According to r2SCAN, Mg₈B₅₆O in Pmm2 (treated as non-magnetic) has a volume of 7.9 Å³ per atom.
According to r2SCAN, IrPSe in P213 has a volume of 16.5 Å³ per atom.
According to r2SCAN, Sc₈MgC₅ in C2/m has a volume of 17.0 Å³ per atom.
According to r2SCAN, Hf₂TaMn₃ in P3̄m1 has a volume of 15.1 Å³ per atom.
According to r2SCAN, Al₇Ti₈SbN₁₆ in P1̄ has a volume of 9.2 Å³ per atom.
At the r2SCAN level, La7Ir3 in P63mc shows a volume of 29.6 Å³ per atom.
At the r2SCAN+rVV10 level, γ-Cu₃SbS₃ shows a volume of 18.7 Å³ per atom. In the lab, Cu3SbS3 (I-43m) shows a volume of 19.51 Å³/atom (diffraction).
At the r2SCAN level, Ba₃V₂O₃S₄ in P6₃ shows a volume of 22.4 Å³ per atom. Measurements on it find a volume of 22.12 Å³/atom (293 K, diffraction).
At the r2SCAN level, Ba₃TiIrO₇ in Cmcm shows a volume of 14.3 Å³ per atom.
According to r2SCAN, Fe₇GaAl₄ in P4/mmm has a volume of 12.4 Å³ per atom.
According to r2SCAN, Mg₁₆Cr₇WN₂₄ in Pm has a volume of 11.8 Å³ per atom.
According to r2SCAN, CaNi6Si4 in P-6m2 has a volume of 12.5 Å³ per atom.
At the HSE06 level, LaSc₂N₃ in P3̄m1 shows a volume of 13.5 Å³ per atom.
According to r2SCAN, beta-strontium monouranate has a volume of 14.9 Å³ per atom.
According to HSE06+D3, ScInTe₃ in Cmc2₁ has a volume of 30.9 Å³ per atom.
At the HSE06 level, La₁₁LuGa₂₀O₄₈ in F222 shows a volume of 12.6 Å³ per atom.
According to r2SCAN, Sr2InRuO6 in P21/c has a volume of 13.0 Å³ per atom.
At the r2SCANh level, In₃AlP₄ in P4̄3m shows a volume of 24.1 Å³ per atom.
At the HSEsol level, MnIn₁₅Te₈S₁₆ in Cm shows a volume of 31.0 Å³ per atom.
At the r2SCAN level, Ce₃Rh₇Sb₄ in C2/m shows a volume of 19.6 Å³ per atom.
At the r2SCAN level, CaCdO2 in Pnma shows a volume of 13.7 Å³ per atom.
At the r2SCAN level, CePd₂Si₂ in I4/mmm shows a volume of 17.8 Å³ per atom.
According to r2SCAN, Hf2Ge in I4/mcm has a volume of 19.1 Å³ per atom.
At the r2SCAN level, Hf₂MoHg in Fm3̄m shows a volume of 19.4 Å³ per atom.